Computed values

r²SCAN+D3(BJ) run on monoclinic Sc4SSeTe4 (Cm, no. 8) finished: hole conductivity effective mass (directional harmonic mean) = 0.311 m₀
HSE06 run on tetragonal FeAlGe (I4mm, no. 107) finished: N(E) within ~0.2 eV of EF = 0.132 states/eV per atom, spin polarization near EF = 96.86 %, maximum spin magnetic moment on a single atom = 1.542 μ_B
r²SCAN+SOC run on monoclinic WVTe4 (Cm, no. 8) (remark: doubtful: it includes the strain energy of another functional's geometry) finished: ΔHf = -0.2 eV per atom
LDA run on CsCl-type SrS, under 3 GPa finished: theoretical VBM–CBM gap = 1.5 eV; vs expt.: SrS (Fm-3m) at ambient pressure: band gap = 4.1 eV
WC run on cubic NiPt3Si8 (Pm-3m, no. 221) finished: N(E) within ~0.4 eV of EF = 0.326 states/eV per atom
r²SCAN run on cubic Cr3Au (Pm-3n, no. 223), in the unit cell of V3Au finished: maximum spin magnetic moment on a single atom = 0.988 μ_B, Poisson's ratio (Voigt–Reuss–Hill average) = 0.252, aggregate compressional wave velocity VP = 5.247 km s⁻¹, transverse acoustic velocity vT in polycrystalline form = 3.023 km s⁻¹, elastic-constant Debye temperature TD = 413.0 K
rVV10 run on orthorhombic NaNCO (Cmcm, no. 63) finished: ΔHf = -0.3 eV per atom
r²SCAN run on rhombohedral ZnO (R3m, no. 160) finished: average volume per atom = 12 Å^3/atom; vs expt.: ZnO (P63mc): volume = 11.90 Å³/atom (293 K, diffraction)